Simulation summary

A Zr-for-Ti substitution (site 2 of 3) in Ti3TaSi4 in Pmmm (1 in 12) was studied in r²SCAN, where its a equals 3.613 Å, its length of lattice vector b equals 4.412 Å, its length of lattice vector c equals 7.540 Å, its average of the 12 shortest interatomic distances from the doping site equals 2.868 Å and its per-atom volume change ΔV/V_0 equals 1.678 %. Within r²SCAN, IrPt in R-3m is found to have an a of 2.763 Å and a length of lattice vector c of 13.42 Å. Within GGA-PBE, a Mo-for-Cu substitution in L10 CuNi in P4/mmm (1 in 16) is found to have an a of 2.540 Å, a length of lattice vector c of 3.541 Å, an average of the 12 shortest interatomic distances from the doping site of 2.535 Å and a per-atom volume change ΔV/V_0 of 0.982 %. Within GGA-PBE, ordered Sn0.25Si0.75 in P-4m2 is found to have an a of 4.060 Å and a length of lattice vector c of 5.797 Å. Sn substituting for Al (site 1 of 3) in GaAl3B2As6 in Cm (1 in 9) was studied in GGA-PBE, where its a equals 12.84 Å, its length of lattice vector b equals 3.851 Å, its length of lattice vector c equals 11.01 Å, its average of the 4 shortest interatomic distances from the doping site equals 2.584 Å and its per-atom volume change ΔV/V_0 equals 1.487 %. Within GGA-PBE, Ti substituting for Ni in MnP-type NiSi in Pnma (1 in 16) is found to have an a of 5.249 Å, a length of lattice vector b of 3.322 Å, a length of lattice vector c of 5.736 Å, an average of the 10 shortest interatomic distances from the doping site of 2.593 Å and a per-atom volume change ΔV/V_0 of 2.348 %. Within GGA-PBEsol, a Sb-for-In substitution (site 2 of 2) in Ga2InN3 in P3m1 (1 in 6) is found to have an a of 3.281 Å, a length of lattice vector c of 16.46 Å, an average of the 4 shortest interatomic distances from the doping site of 2.183 Å and a per-atom volume change ΔV/V_0 of 0.792 %. A N-for-C substitution (site 5 of 6) in Nb3ZrSi2C6 in P3m1 (4.17% N) was studied in r²SCAN, where its a equals 3.307 Å, its length of lattice vector c equals 16.73 Å, its mean nearest-neighbor distance d_NN of the dopant site equals 1.791 Å and its per-atom volume change ΔV/V_0 equals -0.537 %. Within GGA-PBE, ordered Si2.5Ge0.5N4 in Pm is found to have an a of 7.718 Å, a length of lattice vector b of 2.955 Å and a length of lattice vector c of 7.742 Å. A sheet of CdCl2 was studied in GGA-PBEsol, where its a equals 3.825 Å and its height difference Δz between the highest and lowest atoms equals 2.862 Å. Within PBE+D3(BJ), a Sb-for-vanadium substitution in VWS4 in P-6m2 (1 in 4) is found to have an a of 3.208 Å, a length of lattice vector c of 11.87 Å, an average of the 6 shortest interatomic distances from the doping site of 2.537 Å and a per-atom volume change ΔV/V_0 of 4.190 %. Al2Ga2AsP3 in Fmm2 was studied in GGA-PBEsol, where its a equals 7.790 Å, its length of lattice vector b equals 7.799 Å and its length of lattice vector c equals 11.00 Å. As substituting for P in CdSnPSb in R3m (1 in 7) was studied in GGA-PBE, where its a equals 4.446 Å, its length of lattice vector c equals 21.96 Å, its average of the 4 shortest interatomic distances from the doping site equals 2.664 Å and its per-atom volume change ΔV/V_0 equals 0.727 %. ordered MgCl1.5Br0.5 in P3m1 was studied in PBE+D3(BJ), where its a equals 3.669 Å and its length of lattice vector c equals 11.89 Å. A Sb-for-Si substitution (site 1 of 3) in ordered Ge0.625Si0.375 in R3m (1 in 12) was studied in GGA-PBEsol, where its a equals 3.988 Å, its length of lattice vector c equals 38.78 Å, its average of the 4 shortest interatomic distances from the doping site equals 2.625 Å and its per-atom volume change ΔV/V_0 equals 2.104 %. Within GGA-PBE, C substituting for N in GaN in Cmc21 (under +1.5% of biaxial strain in the (11-20) plane, 1 in 16) is found to have an a of 3.194 Å, a length of lattice vector b of 5.656 Å, a length of lattice vector c of 5.320 Å, an average of the 4 shortest interatomic distances from the doping site of 1.981 Å and a per-atom volume change ΔV/V_0 of 0.072 %. Within GGA-PBE, a Pb-for-Ti substitution (site 2 of 4) in Ti6CN5 in P2/m (1 in 12) is found to have an a of 4.357 Å, a length of lattice vector b of 4.344 Å, a length of lattice vector c of 6.884 Å, an average of the 6 shortest interatomic distances from the doping site of 2.336 Å and a per-atom volume change ΔV/V_0 of 6.667 %. A Sc-for-Zr substitution in ordered Hf0.5Zr0.5N in P-3m1 (1 in 8) was studied in DFT-LDA, where its a equals 3.119 Å, its length of lattice vector c equals 10.75 Å, its average of the 6 shortest interatomic distances from the doping site equals 2.257 Å and its per-atom volume change ΔV/V_0 equals -0.373 %. A B-for-C substitution (site 2 of 2) in Si4CGe3 in Pm (1 in 4) was studied in GGA-PBE, where its a equals 6.545 Å, its length of lattice vector b equals 3.740 Å, its length of lattice vector c equals 12.44 Å, its average of the 4 shortest interatomic distances from the doping site equals 2.126 Å and its per-atom volume change ΔV/V_0 equals 0.481 %. Within GGA-PBEsol, a (10-10) film of VP (about 8 Å thick) is found to have an a of 3.094 Å, a length of lattice vector b of 6.269 Å, an avg. NN distance r_NN of 2.327 Å and a height difference Δz between the highest and lowest atoms of 7.179 Å. Within GGA-PBEsol, Mg4LaSi3 in P4/mmm is found to have an a of 4.418 Å and a length of lattice vector c of 8.608 Å. CdHgSe2 in P3m1 was studied in GGA-PBEsol, where its a equals 4.329 Å and its length of lattice vector c equals 7.062 Å. Within GGA-PBEsol, Zr3GeO8 in I-42m is found to have an a of 5.003 Å, a length of lattice vector c of 10.43 Å, a mass per unit volume of 6.035 g/cc, an avg. NN distance r_NN of 1.946 Å and a mean nearest-neighbour (NN) distance of zirconium for a coordination number of 4 of 2.084 Å. Experimentally, it has a = 5.005, c = 10.55 Å (neutron diffraction). Within GGA-PBEsol, a Mn-for-Co substitution in CuAgCo in P3m1 (1 in 9) (remark: not the ground state) is found to have an a of 2.649 Å, a length of lattice vector c of 6.471 Å, an average of the 12 shortest interatomic distances from the doping site of 2.677 Å and a per-atom volume change ΔV/V_0 of 0.925 %. Na5Cl3Br2 in C2/m was studied in GGA-PBEsol, where its a equals 12.79 Å, its length of lattice vector b equals 5.739 Å, its length of lattice vector c equals 9.050 Å, its mass per unit volume equals 2.692 g/cc, its avg. NN distance r_NN equals 2.805 Å and its ∠(a, c) of the conventional cell equals 134.9 °. Within GGA-PBEsol, a Cu-for-Mn substitution in NiFe2MnB2 in Fmm2 (1 in 6) is found to have an a of 4.176 Å, a length of lattice vector b of 7.067 Å, a length of lattice vector c of 7.063 Å, an average of the 15 shortest interatomic distances from the doping site of 2.470 Å and a per-atom volume change ΔV/V_0 of -0.086 %. A Ge-for-Al substitution in AlZr2N in P63/mmc (12.5% Ge) was studied in GGA-PBE, where its a equals 3.249 Å, its length of lattice vector c equals 14.37 Å, its average of the 12 shortest interatomic distances from the doping site equals 3.100 Å and its per-atom volume change ΔV/V_0 equals -0.552 %. ordered In0.5Ga0.5S in P3m1 was studied in PBE+D3(BJ), where its a equals 3.725 Å, its length of lattice vector c equals 15.77 Å, its mass per unit volume equals 4.357 g/cc, its avg. NN distance r_NN equals 2.442 Å and its average layer spacing d_avg equals 7.885 Å. Within r²SCAN, a Sn-for-In substitution in CuAu-ordered InCuSe2 (1 in 8) is found to have an a of 4.143 Å, a length of lattice vector c of 5.781 Å, an average of the 4 shortest interatomic distances from the doping site of 2.728 Å and a per-atom volume change ΔV/V_0 of 0.930 %. Within r²SCAN, Al4CuIr in I422 is found to have an a of 6.023 Å and a length of lattice vector c of 4.963 Å. Within GGA-PBEsol, alpha′-InAg3 is found to have an a of 4.138 Å. In experiments on it, a = 4.144 Å (diffraction). Within GGA-PBE, Hf3CN2 in Immm is found to have an a of 3.237 Å, a length of lattice vector b of 4.567 Å, a length of lattice vector c of 9.713 Å, a mass per unit volume of 13.31 g/cc, an avg. NN distance r_NN of 2.276 Å and a minimum nearest-neighbour distance of 2.268 Å.